- Cu4AuSn (space group C2): LDA V/N 14 Å³ per atom
- NiAlS2 (space group I-42d): MACE-MPA-0 (machine-learned potential) V/N 18 Å³ per atom
- ZrO2 (space group C2/m, monoclinic): HSE06 V/N 15 Å³ per atom [experimental value: ZrO2 (P21/c): volume = 11.72 Å³/atom (diffraction)]
- SnPt2O6 (space group C2/m, monoclinic): rev-vdW-DF2 V/N 12 Å³ per atom
- Sr3TaN3 (space group Cmcm, orthorhombic): r2SCAN V/N 20 Å³ per atom
- Ba3SrMg2Si4O14 (space group Cm, monoclinic): SevenNet-0 (machine-learned potential) V/N 15 Å³ per atom
- ScInSnF6 (space group P3, trigonal): vdW-DF-C09 V/N 16 Å³ per atom
- Ti2ZrCo3 (space group P4/mmm, tetragonal): PBEsol V/N 13 Å³ per atom
- Cs2Al2P2S (space group C2/m, monoclinic): r2SCAN V/N 28 Å³ per atom
- CuMnBiSe3 (space group P2_1/m, monoclinic): PBEsol (remark: not the ground state) V/N 21 Å³ per atom
- Zr2Cu2SiGeAs2 (space group P-4m2, tetragonal): PBEsol V/N 16 Å³ per atom
- LuScO3 (space group P6_3/mmc, hexagonal): PBEsol V/N 13 Å³ per atom
- Ir2Sn3 (space group C2/c): PET-MAD-S 1.6 (machine-learned potential) V/N 22 Å³ per atom
- Sc4P3Se (space group Pm-3m, cubic): MACE-MPA-0 (machine-learned potential) V/N 19 Å³ per atom
- CePtBi (space group F-43m, cubic): r2SCAN V/N 27 Å³ per atom
- GeCSi6 (space group Cmm2): PBEsol V/N 19 Å³ per atom